Simulation summary

At the OFR2 level, LuSi (Cmcm) shows a formation energy per atom of -0.82 eV/atom.

At the AM05 level, zinc blende HgSe shows a cell volume per atom of 29.2 Å³/atom. Experimentally, HgSe (F-43m) has a volume of 28.07 Å³/atom (diffraction).

According to PBEsol, gamma-CuI (F$\bar{4}$3m) (remark: of the electrons alone, at long wavelengths) has an optical refractive index of 2.59 and a linear birefringence of 0.000. Experiment gives it a refractive index of 2.35 (marshite, at 589 nm).

According to HSE06, cubic spinel CdIn$_2$O$_4$ has a cell parameter a of 9.189 Å. When it is measured, a = 9.115 Å (spinel).

According to HSE06, Zn2Te3O8 (C2/c) (remark: of the electrons alone, at long wavelengths) has an optical refractive index of 1.93 and a linear birefringence of 0.235.

At the PBE0 level, EuCd$_2$P$_2$ (P$\bar{3}$m1) shows a cell volume per atom of 23.5 Å³/atom.

At the rVV10 level, Tl2Te (C2/c) shows a cell volume per atom of 35.1 Å³/atom. In experiments on it, the volume is 32.68 Å³/atom (293 K, diffraction).

At the HSEsol level, C14 CaMg$_2$ shows a cell parameter a of 6.169 Å and a c of 10.212 Å. Measurements on CaMg2 (P63/mmc) find a = 6.23 Å (hP12).

According to PBE, MgNi$_3$C (Pm$\bar{3}$m) has a cell parameter a of 3.819 Å. Experiment gives MgNi3C (Pm-3m) a = 3.812 Å (powder).

According to r2SCANh, orthorhombic Ag$_2$CrO$_4$ (on the r2SCAN structure) has a computed bandgap of 2.20 eV. When it is measured, the band gap is 1.82 eV (orthorhombic, powder, UV-vis diffuse reflectance).

At the SCAN level, NbF$_5$ (C2/m) shows a cell volume per atom of 13.9 Å³/atom. Experimentally, it has a volume of 14.72 Å³/atom (diffraction).

According to vdW-DF2, scheelite SrWO$_4$ (I4$_1$/a) has a cell parameter a of 5.539 Å and a c of 12.300 Å. Experiment gives it a = 5.411, c = 11.924 Å (tetragonal).

According to AM05, BiTeI (P3m1) (remark: it relaxed far from the starting structure) has a formation energy per atom of -0.35 eV/atom. Measurements on it find a formation enthalpy of -82.58 kJ/mol (298 K, EMF data of Aliev and Babanly 2008).

At the BLYP level, rhombohedral CsGeBr$_3$ (R3m) (remark: it relaxed far from the starting structure) shows a cell volume per atom of 46.3 Å³/atom.

At the r2SCAN+rVV10 level, L12 ZrRh3 (Pm-3m) shows an elastic stiffness constant C$_{33}$ of 356 GPa, an elastic stiffness constant C$_{44}$ of 158 GPa and an elastic stiffness constant C$_{66}$ of 158 GPa.

According to B3LYP, olivine Mg$_2$SiO$_4$ has a cell volume per atom of 10.5 Å³/atom. In the lab, it shows a volume of 10.31 Å³/atom (77 K, diffraction).

At the AM05 level, NdB6 (Pm-3m) shows a cell parameter a of 4.108 Å. Measurements on it find a = 4.128 Å (diffraction).

At the DD-r2SCANH with spin-orbit coupling level, NaCl-type SrO (on the r2SCAN structure) shows a computed direct band gap of 6.19 eV. In experiments on SrO (Fm-3m), the smallest direct gap is 5.79 eV (NaCl structure, 2 K, at X).

According to PBE+D3, LaPd2As2 (I4/mmm) has a cell parameter a of 4.276 Å and a c of 10.436 Å.

According to r2SCAN+rVV10, wurtz-stannite AgCd$_2$GaS$_4$ has a formation energy per atom of -0.70 eV/atom.

According to PBEsol, Tl$_3$AsSe$_3$ (R3m) has a formation energy per atom of -0.26 eV/atom.

At the optB86b-vdW level, galena (PbS) (Fm$\bar{3}$m) shows a computed bandgap of 0.41 eV. When it is measured, the band gap is 0.42 eV (300 K).

According to r2SCAN+rVV10, CsCl-type LuPd (Pm-3m) has a formation energy per atom of -0.94 eV/atom.

At the HISS level, alpha-Ag$_3$VO$_4$ (on the r2SCAN structure) shows a computed bandgap of 2.65 eV.

According to r2SCAN+D4, AlVTe$_2$O$_8$ (P2$_1$/c) has a formation energy per atom of -2.01 eV/atom.

According to r2SCANh, GdSi (Pnma) has a local spin moment on Gd of 7.24 Bohr magnetons.

At the r2SCAN+D3 level, corundum-type Mg4Ta2O9 (P-3c1) (remark: of the electrons alone, at long wavelengths) shows an optical refractive index of 1.90 and a linear birefringence of 0.0202.

At the BEEF-vdW level, C14 Laves phase TiCr$_2$ shows a net spin moment of 0.00 μB per atom.

According to SCAN, Ba$_2$HgS$_5$ (Pnma) has a formation energy per atom of -1.36 eV/atom.

According to OFR2, D022 VNi$_3$ (I4/mmm) has a local spin moment on V of 0.00 Bohr magnetons and a local spin moment on Ni of 0.00 Bohr magnetons.

At the HSE06 level, gahnite (ZnAl$_2$O$_4$) shows a computed direct band gap of 5.98 eV.

At the LDA level, wurtzite AlN (P63mc) (remark: the highest polar mode's) shows a long-wavelength transverse optical (TO) phonon frequency of 678 cm⁻¹. In the lab, it shows a zone-centre TO phonon of 667 cm⁻¹ (wurtzite, E1, Raman scattering).